Computed values

crystal	space group	system	observed	method	remark	formation enthalpy [eV per atom]
Pb2STe	R3m	R3m order with 38% unlike pairs	-	PET-OMAD-S (machine-learned potential)	-	-0.44
Cd2ZnS2Se	Cmc21, no. 36	-	-	MS0	doubtful: it includes the strain energy of another functional's geometry	-0.68
Au2Al2S3Te	C2, no. 5	-	-	DFT-HSE06	-	-0.62
YAu4Ag2	I4/mmm, no. 139	-	-	DFT-PBEsol	-	-0.39
CsLiZrF6	P312, no. 149	-	-	WC	doubtful: it includes the strain energy of another functional's geometry	-3.46
HfNb3C2P2	P3m1, no. 156	-	-	RPA@r2SCAN	-	-0.98
PbPtO4	P2/m	-	-	RPA@r2SCAN	doubtful: it includes the strain energy of another functional's geometry	-0.69
NiPtAg12	P-1, no. 2	-	-	r2SCAN+rVV10	doubtful: it includes the strain energy of another functional's geometry	0.05
Co3Pt2Fe3	R-3m, no. 166	-	-	DFT-PBEsol	-	0.04
PbMg5Se6	C2/m, no. 12	-	-	DFT (LDA)	doubtful: it includes the strain energy of another functional's geometry	-1.12
BaPb5O6	C2/m, no. 12	-	-	DFT-r2SCAN	-	-1.39
SrCd2Cl6	C2/m, no. 12	-	-	PBEsol+D3(BJ)	doubtful: it includes the strain energy of another functional's geometry	-1.62
VPd2Au	Cmcm	-	-	MS-B86bl	not the ground state; doubtful: it includes the strain energy of another functional's geometry	-0.28
Pd6Te5S	R32, no. 155	-	-	DFT (LDA)	-	-0.36
VNi	Amm2, no. 38	-	-	DFT (LDA)	doubtful: it includes the strain energy of another functional's geometry	-0.13
AcLaTl2Te3Se	Cm	Cm order with 50% unlike pairs	-	DFT-HSE06	-	-1.39
Ta4AlGe	I422, no. 97	-	-	DFT-r2SCAN	-	-0.31
C10H2F4O2Te	P-1, no. 2	-	-	GAM	doubtful: it includes the strain energy of another functional's geometry	-0.44
GeIn2Te4	I-4	-	-	DFT-HSE06	-	-0.25
La3In4Ge2	C2/m	-	-	DFT-HSE06	-	-0.68
Cu6Ge	R-3m	-	-	PET-MAD-S 1.6 (machine-learned potential)	-	0.05
Ti2Rh2Co2ZnAl	Imma, no. 74	-	-	DFT-HSE06	doubtful: it includes the strain energy of another functional's geometry	-0.68
Fe9Al2Si	P-3m1, no. 164	-	-	DFT-PBEsol	-	-0.22
FeNiAl2	P4/mmm, no. 123	-	AlFe0.5Ni0.5 (alloy, Pm-3m): formation enthalpy -89 kJ/mol (high-temperature direct synthesis calorimetry)	DFT-r2SCAN	-	-0.43